LuIn2Al [P4/mmm]
functional: PET-MAD-S 1.6 (machine-learned potential)
lowest optical phonon at the zone centre (negative if imaginary): 90.48 cm⁻¹

cubic perovskite O3PbZr
functional: PBE
lowest optical phonon at the zone centre (negative if imaginary): -125.1 cm⁻¹
mean electronic relative permittivity: 6.829
long-wavelength refractive index (mean over directions): 2.613
birefringence (extraordinary less ordinary index): 0.000
experiment: O3PbZr (Pbam): electronic permittivity = 4.8, refractive index = 2.2 (at 589 nm, greatest principal value)

elpasolite AlF6K2Na, ε_biax = -2.25% in the (111) plane
functional: r2SCAN
lowest optical phonon at the zone centre (negative if imaginary): 58.33 cm⁻¹
mean electronic relative permittivity: 1.964
long-wavelength refractive index (mean over directions): 1.401
birefringence (extraordinary less ordinary index): 0.000
experiment: unstrained AlF6K2Na (Fm-3m): refractive index = 1.376 (at 589 nm)

Fe3MnNi5Pt3 [Pmmm]
functional: MACE-MPA-0 (machine-learned potential)
lowest optical phonon at the zone centre (negative if imaginary): 74.86 cm⁻¹

AgInOS [R3m]
functional: BLYP
lowest optical phonon at the zone centre (negative if imaginary): 42.66 cm⁻¹

C, two-dimensional structure, biaxial strain ε_∥ = +1.6%
functional: PET-OMat-S (machine-learned potential)
lowest optical phonon at the zone centre (negative if imaginary): 870.2 cm⁻¹

CdHgTe2 [P3m1], external pressure of 4 GPa
functional: r2SCAN
lowest optical phonon at the zone centre (negative if imaginary): 10.96 cm⁻¹

HfN2Ti [P4/mmm], -0.8% [110] uniaxial strain
functional: r2SCAN
lowest optical phonon at the zone centre (negative if imaginary): 204.3 cm⁻¹